Mg3STe2 (space group Cc) (biaxially strained by -1.5% in the (001) plane) was studied in r²SCAN, where its unit-cell parameter a equals 7.462 Å, its unit cell dimension b equals 12.96 Å, its lattice parameter c equals 7.606 Å, its density equals 3.433 g/cm^3, its average distance from each atom to its closest neighbor equals 2.559 Å and its min. Mg–1NN distance equals 2.456 Å.

Within r²SCAN, Fe2PdPt (space group P4/mmm) (biaxially strained by +2.4% in the (001) plane) is found to have a unit-cell parameter a of 3.949 Å, a lattice parameter c of 3.619 Å, a density of 12.16 g/cm^3, an average distance from each atom to its closest neighbor of 2.678 Å, a min. Fe–1NN distance of 2.678 Å and a d_max from Fe to its first coordination shell of 2.792 Å.

Ge5S2Se2Te (space group R3m) was studied in r²SCAN, where its unit-cell parameter a equals 3.910 Å, its lattice parameter c equals 53.41 Å, its density equals 5.021 g/cm^3 and its average distance from each atom to its closest neighbor equals 2.617 Å.

SiP (space group P-3m1) was studied in r2SCAN+rVV10, where its unit-cell parameter a equals 3.530 Å, its lattice parameter c equals 7.685 Å, its density equals 2.365 g/cm^3 and its average distance from each atom to its closest neighbor equals 2.264 Å. In the lab, SiP (Cmc21) shows a density of 2.4 g/cm³ (powder).

Within r²SCAN, Au2NbV (space group P4/mmm) (biaxially strained by -1.5% in the (110) plane) is found to have a unit-cell parameter a of 3.958 Å, a lattice parameter c of 4.120 Å, a density of 13.85 g/cm^3, an average distance from each atom to its closest neighbor of 2.751 Å, a min. V–1NN distance of 2.751 Å and a d_max from V to its first coordination shell of 2.856 Å.

Al3In2P2Sb3 (space group R3m) (at 0.5 GPa) was studied in r²SCAN, where its unit-cell parameter a equals 4.268 Å, its lattice parameter c equals 52.49 Å, its density equals 4.439 g/cm^3, its average distance from each atom to its closest neighbor equals 2.564 Å, its min. Sb–1NN distance equals 2.632 Å and its d_max from Sb to its first coordination shell equals 2.799 Å.

Mo2Ta (space group P4/nmm) was studied in r²SCAN, where its unit-cell parameter a equals 3.187 Å, its lattice parameter c equals 9.665 Å, its density equals 12.62 g/cm^3 and its average distance from each atom to its closest neighbor equals 2.744 Å.

Within HSE06+D3, carbon dioxide (CO2) (space group P4_2/mnm) (at 2 GPa) is found to have a unit-cell parameter a of 4.091 Å, a lattice parameter c of 4.612 Å, a density of 1.894 g/cm^3, an average distance from each atom to its closest neighbor of 1.161 Å, a min. O–1NN distance of 1.161 Å and a d_max from O to its first coordination shell of 1.161 Å. In the lab, CO2 (solid, Pa-3) at ambient pressure shows a density of 1.56 g/cm³ (solid).

Within r²SCAN, LaMoN3 (space group Pmc2_1) (uniaxial [010] strain of +1.6%) is found to have a unit-cell parameter a of 3.833 Å, a unit cell dimension b of 5.847 Å, a lattice parameter c of 6.071 Å, a density of 6.759 g/cm^3, an average distance from each atom to its closest neighbor of 1.971 Å and a min. Mo–1NN distance of 1.784 Å.

Br2ILa (space group Cmc2_1) (uniaxial [100] strain of +1%) was studied in r2SCAN+D3(BJ), where its unit-cell parameter a equals 4.337 Å, its unit cell dimension b equals 13.42 Å, its lattice parameter c equals 9.564 Å, its density equals 5.079 g/cm^3, its average distance from each atom to its closest neighbor equals 3.085 Å and its min. I–1NN distance equals 3.304 Å.

O12WY6 (space group R-3) (uniaxial [0001] strain of +2.4%) was studied in HSE06, where its unit-cell parameter a equals 9.683 Å, its lattice parameter c equals 9.533 Å, its density equals 5.851 g/cm^3, its average distance from each atom to its closest neighbor equals 2.087 Å, its min. W–1NN distance equals 1.930 Å and its d_max from W to its first coordination shell equals 1.930 Å. Experimentally, unstrained O12WY6 (Fm-3m) has a density of 6000 kg/m³. Experimentally, unstrained O12WY6 (R-3) has a = 9.755, c = 9.313 Å (powder X-ray diffraction).

NaCuHgSnSe4 (space group I-4) was studied in r²SCAN, where its unit-cell parameter a equals 5.870 Å, its lattice parameter c equals 12.73 Å, its density equals 5.466 g/cm^3 and its average distance from each atom to its closest neighbor equals 2.527 Å.

Within r²SCAN, CdO2Zn (space group P3m1) is found to have a unit-cell parameter a of 3.386 Å, a lattice parameter c of 16.83 Å, a density of 6.253 g/cm^3 and an average distance from each atom to its closest neighbor of 2.043 Å.

Cu2ZnSiS4 (space group Pmn21) (-1.5% biaxial strain in the (001) plane) was studied in r²SCAN, where its unit-cell parameter a equals 7.202 Å, its unit cell dimension b equals 6.314 Å, its lattice parameter c equals 6.170 Å, its density equals 4.128 g/cm^3, its average distance from each atom to its closest neighbor equals 2.188 Å and its min. Cu–1NN distance equals 2.259 Å. When Cu2ZnSiS4 (Pmn21) is measured, a = 7.437, b = 6.4, c = 6.139 Å (single crystal, 296 K, single-crystal X-ray diffraction, on the paper's own axes). When unstrained Cu2ZnSiS4 (orthorhombic, Pmn21) is measured, the density is 3.94 g/cm³.

As4SiSnZn2 (space group I-4) was studied in HSE06, where its unit-cell parameter a equals 5.755 Å, its lattice parameter c equals 11.37 Å, its density equals 5.089 g/cm^3, its average distance from each atom to its closest neighbor equals 2.429 Å and its average distance from As to its 4 nearest neighbors equals 2.485 Å.

Within r²SCAN, Br2Cl2GeNa2 (space group Cmmm) (uniaxial [010] strain of +3%) is found to have a unit-cell parameter a of 7.870 Å, a unit cell dimension b of 12.25 Å, a lattice parameter c of 3.968 Å, a density of 3.033 g/cm^3, an average distance from each atom to its closest neighbor of 2.772 Å and a min. Br–1NN distance of 2.811 Å.

FGaMoO4 (space group P4/nmm) was studied in HSE06, where its unit-cell parameter a equals 6.767 Å, its lattice parameter c equals 4.020 Å, its density equals 4.486 g/cm^3, its average distance from each atom to its closest neighbor equals 1.802 Å and its average distance from Mo to its 4 nearest neighbors equals 1.748 Å.

Within r²SCAN, CaIn2Mg (space group Fm-3m) is found to have a unit-cell parameter a of 7.391 Å, a density of 4.837 g/cm^3 and an average distance from each atom to its closest neighbor of 3.200 Å.

Co2MnNiB2 (space group Fmm2) was studied in r²SCAN, where its unit-cell parameter a equals 4.205 Å, its unit cell dimension b equals 7.227 Å, its lattice parameter c equals 7.099 Å, its density equals 7.793 g/cm^3, its average distance from each atom to its closest neighbor equals 2.133 Å and its min. Ni–1NN distance equals 2.154 Å.

spinel magnesium scandium selenide was studied in HSE06, where its unit-cell parameter a equals 11.17 Å, its density equals 4.096 g/cm^3 and its average distance from each atom to its closest neighbor equals 2.610 Å. In the lab, it shows a = 11.118 Å (spinel).

Within r²SCAN, MgO2Zn (space group Cmmm) (biaxially strained by +0.75% in the (001) plane) is found to have a unit-cell parameter a of 7.825 Å, a unit cell dimension b of 7.839 Å, a lattice parameter c of 3.245 Å, a density of 4.061 g/cm^3, an average distance from each atom to its closest neighbor of 1.949 Å and a min. O–1NN distance of 1.939 Å.

Within r²SCAN, La2Al2Se (space group R-3m) is found to have a unit-cell parameter a of 4.388 Å, a lattice parameter c of 24.27 Å, a density of 5.055 g/cm^3 and an average distance from each atom to its closest neighbor of 2.886 Å.

Ag2BiBr3Cl3Na (space group P1) was studied in r²SCAN, where its unit-cell parameter a equals 7.004 Å, its unit cell dimension b equals 7.182 Å, its lattice parameter c equals 7.569 Å, its density equals 4.667 g/cm^3, its average distance from each atom to its closest neighbor equals 2.716 Å and its min. Ag–1NN distance equals 2.665 Å.

Mo3S4Te4Ti (space group P3m1) (uniaxial [11-20] strain of +1%) was studied in r2SCAN+D3(BJ), where its unit-cell parameter a equals 3.381 Å, its lattice parameter c equals 26.32 Å, its density equals 6.167 g/cm^3, its average distance from each atom to its closest neighbor equals 2.543 Å, its min. S–1NN distance equals 2.374 Å and its d_max from S to its first coordination shell equals 2.465 Å.